Formula  Space group  Theory  Heat of formation [eV atom⁻¹]  lab value
CdGeTe2  R3m  r2SCAN+rVV10  -0.08  -
Ba1 K1 Nb3 O9 Sn1  P3m1  r2SCAN  -2.67  -
As1 Cd1 Sb1 Zn1  P2_1/c  r2SCAN  -0.11  -
Sc(OCN)(OH)2  Cc  HSE06  -1.60  -
GdScRuB6  Pbam  r2SCAN  -0.81  -
In1 Na1 S1 Se1  R3m  r2SCAN+rVV10  -1.06  -
NH4Na2Tl3Be2InAlF14  P1  r2SCAN  -2.51  -
Ag3 As6 Ge3 Sn2  I-43m  r2SCAN  -0.07  -
NiV2O6  C2/m  r2SCAN+U  -2.10  -
Ca2Nb2O7  P21  r2SCAN  -3.20  formation enthalpy = -3346 kJ/mol, or -3.153 eV/atom (298.15 K)
ScTiSbO6  P42nm  HSE06  -2.66  -
Cs1 K1 Sb1  R-3m  r2SCAN+rVV10  -0.55  -
Li1 S7 Sm3 Sn1  P6_3  HSE06  -1.76  -
Al4 Li1 Pd2  R3m  r2SCAN  -0.51  -
Sb2 Sn2 Sr1  R-3m  r2SCAN+rVV10  -0.51  -
Mn1 N5 Sr1 Th2  I4/mcm  r2SCAN  -1.33  -
Ge3 Ta3 Ti2  P6_3/mcm  r2SCAN  -0.52  -
Ag1 Cu3 P8  Pc  r2SCAN  -0.12  -
Sc3BN  P-3m1  r2SCAN  -1.12  -
Zr4CN3  P63/mmc  r2SCAN  -1.63  -
Cl6 H6 O2 Te1  R-3  r2SCAN  -0.85  -
Bi1 Sb3 Te6  R-3m  r2SCAN+rVV10  -0.17  -
Al1 Be2 F7  C2  r2SCAN  -3.63  -
In14 O15  Cm  r2SCANh  -1.55  -